Computed values

Calculations on NiS<sub>5</sub>Ta<sub>2</sub> (Cmcm) with DFT-PBE yield an E<sub>f</sub> of -0.95 eV atom⁻¹.
With PBE0, we obtain for FeSO4 (Pnma) an E<sub>f</sub> of -1.58 eV atom⁻¹. When FeSO4 (orthorhombic) is measured, the formation enthalpy is -928 kJ/mol.
With r²SCAN+D3, we obtain for kesterite Cu2ZnGeS4 (I-4) an E<sub>f</sub> of -0.56 eV atom⁻¹.
Calculations on orthorhombic CuFe<sub>2</sub>S<sub>3</sub> with r²SCAN+rVV10 yield an E<sub>f</sub> of -0.55 eV atom⁻¹.
Calculations on PrH2 (Fm-3m) with BLYP yield an E<sub>f</sub> of -0.60 eV atom⁻¹. As measured, it has a formation enthalpy of -47.4 kcal/mol (298 K).
Calculations on B<sub>12</sub>Zr (Fm-3m) with MS2 yield an E<sub>f</sub> of -0.25 eV atom⁻¹.
Calculations on TlAsS2 (P21/c) with DFT-PBEsol yield an E<sub>f</sub> of -0.25 eV atom⁻¹.
With r²SCAN+D3, we obtain for full-Heusler Co<sub>2</sub>MnSi an E<sub>f</sub> of -0.53 eV atom⁻¹. In the lab, it shows a formation enthalpy of -169.6 kJ/mol (powder, 298 K, high-temperature direct synthesis calorimetry).
With PBE0, we obtain for Fe<sub>2</sub>O<sub>9</sub>Se<sub>3</sub> (P6<sub>3</sub>/m) an E<sub>f</sub> of -1.11 eV atom⁻¹. In the lab, Fe2O9Se3 (phase not stated) shows a formation enthalpy of -1706.2 kJ/mol (298 K).
Calculations on Gd5Si3 (P63/mcm) with vdW-DF3-opt2 yield an E<sub>f</sub> of -0.68 eV atom⁻¹.
Calculations on γ-Ag<sub>2</sub>O<sub>4</sub>W with HSE06+D3 (remark: D3 may have made this false) yield an E<sub>f</sub> of -1.19 eV atom⁻¹. Measurements on Ag2O4W (phase not stated) find a formation enthalpy of -965.71 kJ/mol, or -1.4298 eV/atom.
With rev-vdW-DF2, we obtain for Li2SiO3 (Cmc21) an E<sub>f</sub> of -2.66 eV atom⁻¹. As measured, Li2SiO3 (Cmc21) has a formation enthalpy of -1649.5 kJ/mol (orthorhombic, 298.15 K).
With DFT-r2SCAN, we obtain for scheelite-type GeHfO<sub>4</sub> an E<sub>f</sub> of -2.84 eV atom⁻¹.
With optB86b-vdW, we obtain for Li<sub>2</sub>Se<sub>4</sub>SnZn (Pc) an E<sub>f</sub> of -0.80 eV atom⁻¹.
With DFT-r2SCAN, we obtain for S<sub>3</sub>SnTl<sub>2</sub> (C2/m) an E<sub>f</sub> of -0.51 eV atom⁻¹.
Calculations on tenorite (CuO) with BLYP yield an E<sub>f</sub> of -0.69 eV atom⁻¹. As measured, it has a formation enthalpy of -156 kJ/mol (monoclinic).